Computed values

[HSE06] BaTiO3 in Amm2, at 6 GPa: calculated direct band gap = 3.888 eV [measured: BaTiO3 (tetragonal, P4mm) at ambient pressure: smallest direct gap = 3.13 eV (single crystal, 298 K, from k^2 extrapolation, optical absorption edge)]
[LDA] W2Mo2STe7 in #6, under uniaxial strain of -1% in the [100] direction: calculated direct band gap = 0.748 eV
[LDA] AgIn3 in #139, (001) plane strained biaxially by -2%: D(E) averaged from about 0.2 eV below to about 0.2 eV above E_F = 0.420 states/eV per atom, avg. Fermi velocity v_F = 12.51 10⁵ m/s, E_strain = 5.683 meV atom⁻¹, average of the two in-plane principal stresses (tension taken as positive) = -1.501 GPa
[MACE-MPA-0 (machine-learned potential)] CdZn2S2Te in #44: enthalpy of formation = -0.6 eV/atom
[r²SCAN] rock-salt CaS in Fm-3m: V/N = 23 A^3/atom [measured: volume = 23.03 Å³/atom (diffraction)]
[GGA-PBE] LaInSb in I41md, at 1 GPa: calculated energy gap = 0.0 eV
[GGA-PBE] FeB (iron monoboride) in #62 (remark: doubtful: it includes the strain energy of another functional's geometry): enthalpy of formation = -0.4 eV/atom [measured: formation enthalpy = -71.13 kJ/mol (298 K)]
[MACE-MPA-0 (machine-learned potential)] Cd2ZnS3 in I-4m2, +3% uniaxial strain along [100], other dimensions held: E_strain = 5.734 meV atom⁻¹, uniaxial stress (+ tensile, − compressive) = 2.476 GPa
[SevenNet-0 (machine-learned potential)] ZrVN2 in #47: enthalpy of formation = -1.2 eV/atom
[GGA-PBEsol] ScAlN2 in #166 (remark: without LO-TO splitting): highest phonon wavenumber at q = 0 (without LO–TO splitting) = 680 1/cm
[LDA] Pt2SnTe6 in #164: D(E) averaged from about 0.2 eV below to about 0.2 eV above E_F = 0.489 states/eV per atom
[MACE-MPA-0 (machine-learned potential)] Hf2N (dihafnium nitride) in #136, at 8 gigapascals: V/N = 15 A^3/atom
[LDA] NiPSe3 (nickel phosphorus triselenide) in #146: largest single-site spin moment (m_max) = 0.883 μB
[GGA-PBEsol] FePtPdNi in #47, (100) plane strained biaxially by -1.2%: D(E) averaged from about 0.2 eV below to about 0.2 eV above E_F = 0.893 states/eV per atom, spin polarization near the Fermi level = -54.62 %, largest single-site spin moment (m_max) = 3.106 μB, E_strain = 3.256 meV atom⁻¹, average of the two in-plane principal stresses (tension taken as positive) = -3.271 GPa
[GGA-PBEsol] AgZnF3 in #62: calculated energy gap = 1.3 eV
[GGA-PBEsol] Mn5Si3 in #193, lattice parameters set to Nb5Si3 values: spin polarization near the Fermi level = -27.06 %, largest single-site spin moment (m_max) = 3.091 μB